DFT results

| compound | symmetry | method | remark | formation energy from the elements [eV/atom] | experiment |
|---|---|---|---|---|---|
| GePtS2Se2 | P2/m, monoclinic | SevenNet-0 (machine-learned potential) | doubtful: it includes the strain energy of another functional's geometry | -0.29 | - |
| BaSrBi6 | P4/mmm | GGA-PBEsol | - | -0.50 | - |
| ordered Zr0.25Ti0.75O2 | Cmmm, orthorhombic | r²SCAN | - | -3.39 | - |
| FeTe2Zn | P-3m1, trigonal | GGA-PBE | doubtful: it includes the strain energy of another functional's geometry | 0.01 | - |
| ordered GaSb0.4P0.4As0.2 | Pm, monoclinic | PET-MAD-S 1.6 (machine-learned potential) | - | -0.33 | - |
| AlCoCuTi | P4mm, tetragonal | GGA-PBE | doubtful: it includes the strain energy of another functional's geometry | -0.35 | - |
| Ge7Si5 | Cm, monoclinic | GGA-PBE | - | 0.03 | - |
| ordered Mg1.5Cd0.5Sn0.5Si0.5O4 | R3m, rhombohedral | PW91 | doubtful: it includes the strain energy of another functional's geometry | -2.20 | - |
| LaO3Y | C2/m, monoclinic | TPSS | doubtful: it includes the strain energy of another functional's geometry | -3.52 | - |
| MoO9W2 | P-3m1, trigonal | GGA-PBEsol | - | -2.11 | - |
| Sr2HfTiO6 | I4/m | SevenNet-0+D3(BJ) (machine-learned potential) | - | -3.39 | - |
| rock-salt BrRb | - | GGA-PBEsol | - | -1.87 | formation enthalpy -389.2 kJ/mol (298 K, thermochemical table) |
| CdGeSrTe4 | P-42m, tetragonal | PET-OMat-S+D3(BJ) (machine-learned potential) | - | -0.60 | - |
| AlAs3Ga2In3P3 | P31m, trigonal | r²SCAN | - | -0.40 | - |
| Fe4NiPd3Pt4 | P1, triclinic | GGA-PBEsol | doubtful: it includes the strain energy of another functional's geometry | -0.09 | - |
| AlGaInN3 | Cm, monoclinic | PBEsol+D3(BJ) | - | -0.87 | - |